## VRuCoSi$_3$ (space group R3m, #160), +2% equibiaxial strain in (0001)
r2SCAN meta-GGA results
remark: doubtful: two programs disagree under PBEsol
lattice constant c: 19.47 Å
density: 5.726 g/cm³
mean distance to the nearest neighbour: 2.342 Å
shortest distance from Si to its first shell of neighbours: 2.258 Å
longest distance from Si to its first shell of neighbours: 2.780 Å
strain normal to the (0001) plane: -1.806 %

## Ba$_2$Zn$_2$SiPb (space group P$\bar{6}$m2, #187)
optB86b-vdW results
volume: 29.5 Å³ per atom

## PbTi$_2$SnO$_6$ (space group Amm2, #38)
DFT-LDA results
remark: doubtful
mean electronic relative permittivity: 6.519
long-wavelength refractive index (mean over directions): 2.553

## CsLiMgO2 (space group C2/m)
TASK results
calculated band gap: 5.49 eV

## WMoRuPt (space group Pmmm, #47), cell parameters taken from NbMoRuPt
HSE12s+SOC results
calculated band gap: 0.00 eV

## AgAlSe$_2$ (space group P3m1, #156)
MACE-MPA-0+D3(BJ) (machine-learned potential) results
energy of formation: -0.55 eV per atom

## MnPd2In (space group Fm-3m), +1.5% biaxial strain in the (001) plane, other dimensions held
r2SCAN meta-GGA results
remark: without LO-TO splitting
top optical phonon: 172 cm⁻¹

## InTe (space group R$\bar{3}$m, #166), -1.6% equibiaxial strain in (0001)
r2SCAN+rVV10 results
volume: 35.3 Å³ per atom
lab value: unstrained InTe (Fm-3m): volume 29.22 Å³/atom (diffraction)

## TiCo$_3$Zn$_2$ (space group P4/mmm, #123)
optB88-vdW results
remark: doubtful: it includes the strain energy of another functional's geometry
energy of formation: -0.22 eV per atom

## Ru$_2$PtAl$_3$ (space group Cmmm, #65), at 3 GPa
HSE03 results
lowest optical phonon at the zone centre (negative if imaginary): 115.2 cm⁻¹

## YRuIr (space group Imma), -1.5% biaxial strain in the (001) plane
PET-OMAD-S (machine-learned potential) results
remark: without LO-TO splitting
top optical phonon: 252 cm⁻¹

## Mg$_2$Zn$_5$S$_7$ (space group R3m, #160)
CAM-B3LYP results
calculated band gap: 6.26 eV

## ZnS$_2$C$_2$O$_6$F$_6$ (space group R$\bar{3}$, #148)
r2SCAN+D3(BJ) results
lattice constant a: 4.904 Å
lattice constant c: 30.87 Å
density: 2.817 g/cm³
mean distance to the nearest neighbour: 1.432 Å
mean distance from S to its 3 nearest neighbours: 1.455 Å
lab value: a = 4.979, c = 31.317 Å (synchrotron X-ray powder diffraction)

## β1-Cu$_3$Al, uniaxial [001] strain of +1%
GGA-PBEsol results
remark: without LO-TO splitting
top optical phonon: 298 cm⁻¹

## NbMoPt$_6$ (space group P$\bar{6}$m2, #187)
r2SCAN meta-GGA results
density of states within about 0.4 eV of the Fermi level: 0.611 states/eV per atom
highest zone-centre vibration of the computed cell: 191.9 cm⁻¹
energy of mixing from MoPt3 and NbPt3 in the P63/mmc structure: -2.968 meV/atom

## Ra$_2$YMoO$_6$ (space group Fm$\bar{3}$m, #225), -1.5% equibiaxial strain in (001)
PET-MAD-S 1.6 (machine-learned potential) results
remark: without LO-TO splitting
top optical phonon: 681 cm⁻¹

## BaCa$_4$O$_5$ (space group C2/m, #12)
TASK results
calculated band gap: 4.62 eV

## Li$_2$BaTiO$_4$ (space group I$\bar{4}$2m, #121), uniaxial [001] strain of -0.75%
PBEsol+DMFT results
largest lasting moment of a d shell in the paramagnet: 0.000 μB
largest instantaneous moment of a d shell: 1.223 μB

## KRbAg$_2$O$_4$ (space group Amm2, #38), at 2.5 GPa
r2SCAN meta-GGA results
calculated band gap: 1.25 eV

## CrSi$_2$ (space group Fddd, #70)
GGA-PBEsol results
bulk modulus: 210 GPa
lab value: CrSi2 (P6222): bulk modulus 172 GPa (single crystal)

## 4H-SiC (space group P63mc), -0.5% biaxial strain in the (10-10) plane
HSE06 hybrid DFT results
calculated smallest direct gap: 4.392 eV
lab value: unstrained SiC (3C, F-43m): smallest direct gap 5.8 eV (X5v-X1c critical point transition, assigned with band calculation, reflectivity)

## PdCoO$_2$ delafossite
r2SCAN meta-GGA results
density of states within about 0.2 eV of the Fermi level: 0.122 states/eV per atom

## TaPd (space group P4/mmm, #123)
HSE06 hybrid DFT results
bulk modulus: 222 GPa

## GaAl3N3P (space group Amm2)
HISS results
bulk modulus: 169 GPa

## Zn2SeTe (space group P4/mmm)
GGA-PBEsol results
elastic Debye temperature: 272.9 K

## Ba$_4$SbBr$_5$ (space group Immm, #71)
r2SCAN meta-GGA results
mean electronic relative permittivity: 3.865
long-wavelength refractive index (mean over directions): 1.966

## Re$_4$S$_4$Te$_3$Se (space group R3m, #160)
r2SCAN meta-GGA results
remark: doubtful: the gap is so narrow that the bands may be crossed or inverted
calculated band gap: 0.13 eV

## Ba2SmZrO6 (space group C2/m)
HSE06 hybrid DFT results
remark: doubtful
hole mass (harmonic mean over directions): 5.871 m_e

## CoTeI (space group Pmmn, #59), [100] axis strained by +2.4%, remaining dimensions unchanged
r2SCAN+rVV10 results
remark: without LO-TO splitting
top optical phonon: 251 cm⁻¹

## Al$_2$SiGeTe$_6$ (space group Cm, #8)
r2SCAN+rVV10 results
density: 5.169 g/cm³
mean distance to the nearest neighbour: 2.557 Å
lattice constant a: 6.890 Å
lattice constant b: 11.94 Å
lattice constant c: 7.537 Å
β of the conventional cell: 107.6 °

## Zr3PdPt2Zn3In3 (space group Imm2)
WC results
remark: doubtful: it includes the strain energy of another functional's geometry
energy of mixing from ZrPtZnIn and ZrPdZnIn in the F-43m structure: -0.874 meV/atom

## YLu$_3$Sb$_2$Te$_2$ (space group Cm, #8)
r2SCAN meta-GGA results
density of states within about 0.4 eV of the Fermi level: 0.381 states/eV per atom
highest zone-centre vibration of the computed cell: 171.0 cm⁻¹
energy of mixing from Y2SbTe and Lu2SbTe in the R-3m structure: 0.025 meV/atom